Calculated properties

Within rVV10, TaTiCo3Al3 (Pmm2, no. 25) (remark: doubtful: the cells may be in different spin or electronic states, so their differences needn't come from the stated change) is found to have a density of electronic states g(E) within roughly 0.2 eV on either side of the Fermi level of 0.840 states/eV per atom.
Sr2ZrHfO6 (Fm-3m, no. 225) was studied in DFT-PBEsol (remark: doubtful), where its orientationally averaged effective hole mass (harmonic average) equals 1.262 m_e.
Within HSE06+D3, C4H10 (P21/c, no. 14) (-2.4% isotropic strain within the (001) plane) (remark: doubtful: two programs disagree under rVV10) is found to have a lattice constant a of 5.494 angstrom, a cell parameter along the b axis of 4.994 angstrom and a c-axis lattice parameter of 7.858 angstrom. Experimentally, C4H10 (P21/c) has a = 5.708, b = 5.174, c = 7.87 Å (65 K, neutron powder diffraction, on the paper's own axes).
TaAg3Al2 (P63/mmc) was studied in DFT (r2SCAN), where its volume equals 17 A^3/atom.
Within hybrid DFT (HSE06), ScIrRuB2 (I-4m2, no. 119) (remark: without LO-TO splitting) is found to have a highest phonon wavenumber at q = 0 (without LO–TO splitting) of 543 cm⁻¹.
Within r²SCAN+rVV10, NbMn2Ga (Fm-3m, no. 225) (in the MoMn2Ga lattice) is found to have a density of electronic states g(E) within roughly 0.2 eV on either side of the Fermi level of 0.658 states/eV per atom, an average band velocity magnitude at EF of 3.640 10⁵ m/s, an electron spin polarization in an energy window around EF of 2.26 % and a maximum spin magnetic moment on a single atom of 3.263 Bohr magnetons.
Within MACE-MPA-0 (machine-learned potential), Ti5Ni6Cu (Immm) (remark: without LO-TO splitting) is found to have a highest phonon wavenumber at q = 0 (without LO–TO splitting) of 261 cm⁻¹.
Within HSE03, TaNbSe (Imma, no. 74) is found to have a calculated band-gap energy of 0.0 eV.